Simulation summary

| Formula | Symmetry | Theory | Average volume per atom [Å3/atom] | measured |
|---|---|---|---|---|
| zinc-blende InSb | F-43m | r2SCAN+D3 | 34.7 | volume = 33.98 Å³/atom (diffraction) |
| CsSmCdSe3 | Cmcm | HSE06 | 33.3 | volume = 31.66 Å³/atom (153 K, diffraction) |